Calculations on PbSnHf2O6 (P4/mmm) with MACE-MPA-0 (machine-learned potential) yield an elastic stiffness constant C44 of 58.89 GPa, a Poisson's ratio (Hill) of 0.303, a longitudinal sound velocity v_l (polycrystalline) of 5.504 km/s, a polycrystalline transverse sound velocity of 2.924 km/s and an elastic Debye temperature θ_D of 400.8 K.
Calculations on Mn2MgSe4 (Fd-3m) (spin-polarized, FM) with GGA-PBE yield a total magnetic moment per atom of 0.61 μB/atom.
With PET-OMat-S (machine-learned potential), we obtain for Ac3Ge (P6_3/mmc) a compression modulus of 36 GPa.
Calculations on Nb2PbO6 (R3) ((0001) in-plane biaxial strain of +1%) with PET-OMAD-S (machine-learned potential) yield an E_strain of 1.649 meV atom⁻¹ and an average in-plane normal stress (+ tensile, − compressive) of 1.894 GPa.
Calculations on Al2Ga4P3As3 (P3m1) (+1% [11-20] uniaxial strain) with PET-OMat-S+D3(BJ) (machine-learned potential) yield an E_strain of 0.709 meV atom⁻¹ and a uniaxial stress (tension positive) of 1.077 GPa.
Calculations on AlW2N3 (P-6m2) with SevenNet-0 (machine-learned potential) yield a ΔE_f of -0.43 eV per atom.
With GGA-PBE, we obtain for a nanosheet of Ta2PdS3Se3 a DOS within ~0.2 eV of E_F of 0.145 states/eV per atom.
With WC, we obtain for rhombohedral FeLaO3 (spin-polarized, FM) a total magnetic moment per atom of 0.70 μB/atom. When FeLaO3 (orthorhombic perovskite, Pnma) is measured, the saturation moment per atom is 0.0088 μB (single crystal, in a saturating field, weak ferromagnetic moment of canted antiferromagnet, bulk).
With DFT-LDA, we obtain for Ge2SbS2I3 (Cmcm) a calculated smallest direct gap of 0.611 eV.
With GGA-PBEsol, we obtain for Ga5P3As2 (R3m) an atomic volume of 21.1 Å³/atom.
With rev-vdW-DF2, we obtain for Al3B5N8 (Imm2) (at 3 gigapascals) an atomic volume of 9.5 Å³/atom.
Calculations on BaSnS2 (R-3m) with GGA-PBEsol yield an elastic stiffness constant C33 of 77.94 GPa, an elastic stiffness constant C44 of 40.91 GPa, a Poisson's ratio (Hill) of 0.288, a longitudinal sound velocity v_l (polycrystalline) of 4.310 km/s, a polycrystalline transverse sound velocity of 2.353 km/s and an elastic Debye temperature θ_D of 256.8 K. As measured, BaSnS2 (monoclinic, P21/c) has a Debye temperature of 198 K (powder, calorimetric, heat capacity).